| formula | symmetry | observed | functional | remark | enthalpy of formation [eV per atom] |
|---|---|---|---|---|---|
| TiSnS2Se2 | Pm | - | MACE-MPA-0 (machine-learned potential) | doubtful: it includes the strain energy of another functional's geometry | -0.73 |
| SnPbFeTaO6 | F-43m | - | GGA-PBE | not the ground state; doubtful: it includes the strain energy of another functional's geometry | -1.64 |
| GeInO7ScSi | P1 | - | GGA-PBE | - | -2.36 |
| TiSnSe4 | Imma | - | SevenNet-0 (machine-learned potential) | - | -0.77 |
| ordered Sc0.6Ga0.2Al0.1In0.1N | Amm2 | - | r²SCAN | - | -1.42 |
| delta′-dititanium nitride | I41/amd | Ti2N (P42/mnm): formation enthalpy -397.4 kJ/mol, or -1.373 eV/atom (handbook value quoted as experimental) | GGA-PBE | doubtful: it includes the strain energy of another functional's geometry | -1.32 |
| IrMo2O8Ti | P2/m | - | GGA-PBE | - | -1.86 |
| Sn3Y | Pm-3m | formation enthalpy -209.2 kJ/mol, or -0.5421 eV/atom (calorimetry) | optB86b-vdW | - | -0.51 |
| ordered In0.5Al0.25Ga0.25Te | P3m1 | - | MACE-MPA-0+D3(BJ) (machine-learned potential) | - | -0.29 |
| N4Ta3W | P-6m2 | - | PET-OMAD-S (machine-learned potential) | - | -1.10 |
| Bi3SbSeTe5 | Cm | - | DFT-LDA | - | -0.20 |
| 4H-gallium selenide | - | GaSe (phase not stated): formation enthalpy -158.99 kJ/mol (298 K) | PBE+D4 | - | -0.55 |
| ordered Ta0.5Nb0.5P | Cm | - | DFT-LDA | - | -1.08 |
| Cd3Sc | P63/mmc | - | optB88-vdW | doubtful: it includes the strain energy of another functional's geometry | -0.27 |
| ordered Hf0.5Ti0.5Se2 | P-3m1 | - | rev-vdW-DF2 | - | -1.23 |
| TlInBi2F8 | Cm | - | GGA-PBEsol | doubtful: it includes the strain energy of another functional's geometry | -2.09 |